First-principles data

Crystal, Symmetry, Method, Result, experiment
monostrontium ruthenate, C2221, r2SCAN, ρ 6.21 g/cm3; decomposition energy ΔEd (compound minus competing phases) 27 meV atom⁻¹; cohesive energy Ec 5.35 eV atom⁻¹; N(EF) 0.32 per eV per atom, "SrRuO3 (orthorhombic, Pnma): density 6.484 g/cm³"
Ag2CdSnSeS3, Cm, HSE06 with spin-orbit coupling, computed Eg 1.12 eV, -
rocksaline MgWN2, -, "r2SCAN, harmonic", "lowest Γ-point optical phonon frequency (r2SCAN, negative if imaginary) 93 1/cm; max. phonon frequency at q = 0 (r2SCAN, without NAC) 807 1/cm; r2SCAN frequency of the softest cell-doubling mode (imaginary shown as negative) 63 1/cm; largest imaginary phonon frequency (r2SCAN, given as negative, 0 if none) 0 1/cm; maximum phonon wavenumber at the r2SCAN level 807 1/cm; ⟨ωph⟩ (r2SCAN) 445 1/cm", -
lithium hexaboride, Cmmm, r2SCAN, magnetization M 0.00 μB/atom, -
CsNi3In5, P6/mmm, r2SCAN+rVV10, shear modulus 24 GPa; modulus of elasticity 59 GPa, -
Li7TlCo8C32O32, R3m, r2SCAN, ρ 1.94 g/cm3; decomposition energy ΔEd (compound minus competing phases) 340 meV atom⁻¹; cohesive energy Ec 5.64 eV atom⁻¹, -
Ca3(BO3)As, P63/mmc, r2SCAN, average volume per atom 16.8 Å³/atom, -
K2Nb2MoO6, Amm2, r2SCAN, ρ 5.19 g/cm3; decomposition energy ΔEd (compound minus competing phases) 108 meV atom⁻¹; cohesive energy Ec 5.79 eV atom⁻¹, -
GeSb2O7, C2/c, HSE06, computed Eg 2.56 eV, -
NaCu9, P4/nmm, r2SCAN, shear modulus 24 GPa; modulus of elasticity 61 GPa, -
antifluorite rubidium(I) oxide, Fm-3m, HSE06+D3, average volume per atom 24.0 Å³/atom, volume 25.52 Å³/atom (diffraction)
chalcopyrite CGSe, I-42d, r2SCAN, formation energy from the elements -0.57 eV atom⁻¹, formation enthalpy -0.8203 eV/atom
LaB3N4, P-62c, "the study of doping limits (r2SCAN, against HSE06's band edges)", "lowest Fermi level attainable by p-type doping, referenced to the VBM 0.88 eV; n-type dopability limit below the conduction-band minimum (CBM) -0.06 eV; higher of the two doping limits, each measured into the gap from its band edge 0.88 eV", -
Cu3SiSe4, I-42m, r2SCAN+rVV10, average volume per atom 20.2 Å³/atom, -
thallous arsenate, P63, HSE06, computed Eg^dir 3.75 eV; computed band gap with SOC 3.48 eV; ρ 6.56 g/cm3; decomposition energy ΔEd (compound minus competing phases) -108 meV atom⁻¹, -
Sr2FeScO5, P21/c, r2SCAN+U, highest magnetic moment on any atom 3.70 μB; magnetic polarization J 0.00 T; ferromagnetic stabilization energy relative to the lowest competing magnetic order -5 meV per magnetic atom, -
(012)-oriented Sr2ScInO4F2 surface, P21/c, r2SCAN, E_surf 1.02 J/m2, -
(010)-oriented Cd5(SH)2S3BrCl surface, Cmc21, "HSE06, as a correction to r2SCAN+rVV10", HSE06 ionization potential of the most stable surface 6.81 eV; electron affinity (EA) from the HSE06 hybrid functional 3.92 eV, -
titanium(IV) carbonate, Pa-3, r2SCAN, formation energy from the elements -1.98 eV atom⁻¹, -
Zn3BeAl8O16, P-4m2, HSE06, "minimum vertical separation between the two lowest conduction bands near the CBM (HSE06, up to 5 eV) 2.50 eV", -
orthorhombic yttrium manganate, -, r2SCAN+U, formation energy from the elements -3.04 eV atom⁻¹, -
Tm2ZrS5, Pnma, r2SCAN+rVV10, ρ 6.25 g/cm3; decomposition energy ΔEd (compound minus competing phases) -11 meV atom⁻¹, -
(10-16)-oriented Ga4SbAs3 surface, P3m1, r2SCAN+rVV10, E_surf 0.80 J/m2, -
MoOs3Al2, P-3m1, "r2SCAN, from the Fermi surface", mean plasma frequency 1.91 eV, -